Simulation summary

compound  space group  system  method  remark  result  measured
Ag3Rh3Ir6Al4  Cm  -  HSE06  -  DOS near EF (about ±0.4 eV) 0.580 states/eV per atom  -
ordered Ta2.5Nb0.5S4  Pm, monoclinic  -  vdW-DF-cx  -  DOS near EF (about ±0.4 eV) 0.400 states/eV per atom  -
Sc2Ni9Ga  P4/mmm  -2.4% biaxial strain in the (001) plane  HSE06  doubtful: the cells may be in different spin or electronic states, so their differences needn't come from the stated change  DOS near EF (about ±0.4 eV) 0.290 states/eV per atom; electron spin polarization in an energy window around EF -43.70 %; highest spin moment of any atom 0.598 Bohr magnetons; strain-induced change in total energy 7.930 meV atom⁻¹; direction-averaged in-plane stress σip (positive for tension) -4.079 GPa  -
MnPd5Co6  Cmmm, orthorhombic  -  PBEsol  -  DOS near EF (about ±0.4 eV) 1.253 states/eV per atom; electron spin polarization in an energy window around EF -54.27 %; highest spin moment of any atom 3.154 Bohr magnetons  -
BeCu2SiTeSe3  P1, triclinic  P1 ordering, 50% unlike pairs  PBEsol+D3  -  DOS near EF (about ±0.4 eV) 0.260 states/eV per atom  -
In3Bi3Se7S  R3m, rhombohedral  +0.75% (11-20) biaxial strain  PBEsol  -  DOS near EF (about ±0.4 eV) 0.249 states/eV per atom; strain-induced change in total energy 0.401 meV atom⁻¹; direction-averaged in-plane stress σip (positive for tension) 0.330 GPa  -
IrCo6Ni5  Cmmm, orthorhombic  -  r2SCAN  -  DOS near EF (about ±0.4 eV) 0.854 states/eV per atom; electron spin polarization in an energy window around EF -61.78 %; highest spin moment of any atom 2.014 Bohr magnetons  -
SnTe2  Pa-3, cubic  (111) in-plane biaxial strain of +3%, no out-of-plane cell relaxation  r2SCAN+SOC  doubtful  DOS near EF (about ±0.4 eV) 0.434 states/eV per atom  -
V11Fe  Immm, orthorhombic  -  r2SCAN+rVV10  -  DOS near EF (about ±0.4 eV) 1.313 states/eV per atom  -
MgNi2Si2  Cmcm  -  PBEsol  -  DOS near EF (about ±0.4 eV) 0.351 states/eV per atom  -
MnCoPd2Cu8  I4mm, tetragonal  -  r2SCAN  -  DOS near EF (about ±0.4 eV) 0.401 states/eV per atom; electron spin polarization in an energy window around EF -25.50 %; highest spin moment of any atom 3.901 Bohr magnetons  -
Ni3Al5  Cmmm  -  BEEF-vdW  -  DOS near EF (about ±0.4 eV) 0.307 states/eV per atom  -
Ba3Sr3Pb2SbGe3  C2, monoclinic  (010) in-plane biaxial strain of +2%, no out-of-plane cell relaxation  r2SCAN  -  DOS near EF (about ±0.4 eV) 0.508 states/eV per atom; strain-induced change in total energy 6.980 meV atom⁻¹; direction-averaged in-plane stress σip (positive for tension) 1.504 GPa  -
Sb3Ga3P2As4  P3m1, trigonal  -  r2SCAN  doubtful: it relaxed to a cell whose proportions differ from the given one's by over 8%  DOS near EF (about ±0.4 eV) 0.269 states/eV per atom  -
CrPd8  I4/mmm, tetragonal  FM spin arrangement  r2SCAN  -  DOS near EF (about ±0.4 eV) 1.261 states/eV per atom; electron spin polarization in an energy window around EF 36.27 %; highest spin moment of any atom 3.233 Bohr magnetons  -
Pt6CuSb  I4/mmm  -  HSE06  -  DOS near EF (about ±0.4 eV) 0.508 states/eV per atom  -
Fe2Pd7  Fmmm, orthorhombic  (100)-layered antiferromagnetic order  PBEsol  -  DOS near EF (about ±0.4 eV) 1.030 states/eV per atom; highest spin moment of any atom 3.206 Bohr magnetons; total energy with respect to the ferromagnetically initialised solution 85.13 meV per Fe atom  -
NbV3Se6Te2  P3m1, trigonal  in the NbZr3Se6Te2 lattice  r2SCAN+D3(BJ)  doubtful: the cells may be in different spin or electronic states, so their differences needn't come from the stated change  DOS near EF (about ±0.4 eV) 0.453 states/eV per atom  -
TiNbSe4  C2/m, monoclinic  -  LDA  doubtful: the average over energy may be far from the value at the Fermi level itself, and can even change the other way  DOS near EF (about ±0.4 eV) 0.481 states/eV per atom  -
Hf3Te  I-4  -  HISS  -  DOS near EF (about ±0.4 eV) 0.448 states/eV per atom  -
AgPdAu2In  P3m1, trigonal  -  mTASK  -  DOS near EF (about ±0.4 eV) 0.280 states/eV per atom  -
Mo3Pt12Al  P4/mmm  on the lattice of Cr3Pt12Al  HISS  -  DOS near EF (about ±0.4 eV) 0.404 states/eV per atom; electron spin polarization in an energy window around EF 46.35 %; highest spin moment of any atom 1.909 Bohr magnetons  -
LuSc5Se4O4  P-1, triclinic  -  r2SCAN  -  DOS near EF (about ±0.4 eV) 0.277 states/eV per atom  -
MgCoAgIn  P-42m, tetragonal  in the MgIrAgIn lattice  SCAN+rVV10  -  DOS near EF (about ±0.4 eV) 0.323 states/eV per atom; electron spin polarization in an energy window around EF -22.31 %; highest spin moment of any atom 1.821 Bohr magnetons  -
UPd2Si2  I4/mmm, tetragonal  -  HISS  -  DOS near EF (about ±0.4 eV) 0.511 states/eV per atom; highest spin moment of any atom 2.553 Bohr magnetons  ordered moment = 2.2 μB (for U, give or take 0.1, at 5 K, by neutron diffraction, on a single crystal)
La2SbTe  Cmme, orthorhombic  -  LDA  -  DOS near EF (about ±0.4 eV) 0.409 states/eV per atom  -
ordered Hf0.25Zr0.25Ti0.5NbGe  Amm2, orthorhombic  under an applied pressure of 8 GPa  TM  -  DOS near EF (about ±0.4 eV) 0.526 states/eV per atom  -
AgAu7CuSn2  Cm  -2.25% uniaxial strain along [100], other dimensions held  PBEsol  -  DOS near EF (about ±0.4 eV) 0.311 states/eV per atom; strain-induced change in total energy 4.695 meV atom⁻¹; σ (uniaxial, tension positive) -3.869 GPa  -
Hf2Zr2CrN5  Immm, orthorhombic  (001)-layered antiferromagnetic order  HISS  -  DOS near EF (about ±0.4 eV) 0.221 states/eV per atom; highest spin moment of any atom 3.121 Bohr magnetons  -
MoReS2Te2  Cm, monoclinic  -  HSE06+D3(BJ)  -  DOS near EF (about ±0.4 eV) 0.160 states/eV per atom  -
PbGe14Si  P3m1, trigonal  under an applied pressure of 1 GPa  r2SCAN+rVV10  -  DOS near EF (about ±0.4 eV) 0.100 states/eV per atom  -
TaWSSe3  P-3m1, trigonal  under an applied pressure of 8 GPa  HSE06+D3(BJ)  -  DOS near EF (about ±0.4 eV) 0.285 states/eV per atom  -